Simulation summary

Calculations on Tl2ZrI4Br2 (No. 12) with r²SCAN+rVV10 yield a theoretical band gap E_g of 1.99 eV.
Calculations on CoFeRh4S8 (F-43m) with HSE06 hybrid DFT yield a theoretical band gap E_g of 1.42 eV.
With r²SCAN+U, we obtain for YbCo4O8 (No. 12) a theoretical band gap E_g of 0.13 eV.
Calculations on Sr6Se5S (No. 12) with HSE06 hybrid DFT yield a theoretical band gap E_g of 3.10 eV.
As measured, CdGa2S4 (I-4) has a band gap of 3.44 eV (298 K, direct; nature of gap disputed, absorption). With HSE06 hybrid DFT, we obtain for defect chalcopyrite CdGa2S4 (I-4) a theoretical band gap E_g of 3.30 eV.
With r2SCAN meta-GGA, we obtain for SrAcCu2F8 (No. 82) a theoretical band gap E_g of 0.00 eV.
Calculations on Ca2RhIr3Ge4 (No. 115) with HSE06 hybrid DFT yield a theoretical band gap E_g of 0.00 eV.
Calculations on Ba2(ClO2)4·7H2O (C2/c) with r²SCAN+rVV10 yield a theoretical band gap E_g of 3.08 eV.
With r2SCAN meta-GGA, we obtain for La3Pd4Si2 (No. 12) a theoretical band gap E_g of 0.00 eV.
With HSE06 hybrid DFT, we obtain for Ag3TeSe2 (P21/m) a theoretical band gap E_g of 0.00 eV.
Calculations on Sc2CrC3 (No. 55) with HSE06 hybrid DFT yield a theoretical band gap E_g of 0.00 eV.
Calculations on C24H20Br2N2O4 (No. 2) with HSE06 hybrid DFT yield a theoretical band gap E_g of 4.97 eV.
With HSE06 hybrid DFT, we obtain for CsCdScF6 (Imma) a theoretical band gap E_g of 6.63 eV.
With r²SCAN+rVV10, we obtain for KAsBr3 (No. 12) a theoretical band gap E_g of 2.61 eV.
Calculations on Cu2Ag5 (No. 139) with r2SCAN meta-GGA yield a theoretical band gap E_g of 0.00 eV.
Calculations on Fr3Ag2F9 (P-3m1) with r2SCAN meta-GGA yield a theoretical band gap E_g of 1.34 eV.
Calculations on Mn3GeI8 (R-3m) with r²SCAN+U+rVV10 yield a theoretical band gap E_g of 2.65 eV.
Calculations on KBaMnCl5 (No. 15) with HSE06 hybrid DFT yield a theoretical band gap E_g of 5.56 eV.
Calculations on Cs2EuCl4 (No. 139) with HSE06 hybrid DFT yield a theoretical band gap E_g of 2.92 eV.
With HSE06 hybrid DFT, we obtain for LaPN2 (C2/c) a theoretical band gap E_g of 1.82 eV.
With HSE06 hybrid DFT, we obtain for ZnSn2F6 (No. 14) a theoretical band gap E_g of 5.12 eV.
Calculations on Ba2ZnF8 (C2/m) with HSE06 hybrid DFT yield a theoretical band gap E_g of 1.99 eV.
Calculations on Ca3GeN3 (No. 148) with HSE06 hybrid DFT yield a theoretical band gap E_g of 1.25 eV.
With HSE06 hybrid DFT, we obtain for Cu3Te2 (P21/m) a theoretical band gap E_g of 0.00 eV.
Calculations on RbTl2SbO4 (No. 8) with HSE06 hybrid DFT yield a theoretical band gap E_g of 3.32 eV.
Calculations on PaInBi2 (P4/mmm) with HSE06 hybrid DFT yield a theoretical band gap E_g of 0.00 eV.
Calculations on C11H10N4O3S2 (No. 2) with HSE06 hybrid DFT yield a theoretical band gap E_g of 3.45 eV.
As measured, AsP (alloy, Cmce) has a band gap of 0.23 eV (FTIR absorption). With HSE06 hybrid DFT, we obtain for AsP (P2/m) a theoretical band gap E_g of 0.00 eV.
Calculations on Cu6SnWS8 (F-43m) with HSE06 hybrid DFT yield a theoretical band gap E_g of 1.60 eV.
Calculations on GdYC2I2 (Cm) with HSE06 hybrid DFT yield a theoretical band gap E_g of 0.00 eV.
Calculations on Li2CaLuF8 (No. 82) with HSE06 hybrid DFT yield a theoretical band gap E_g of 0.00 eV.
With r2SCAN meta-GGA, we obtain for SrHfS3 (C2/m) a theoretical band gap E_g of 1.42 eV.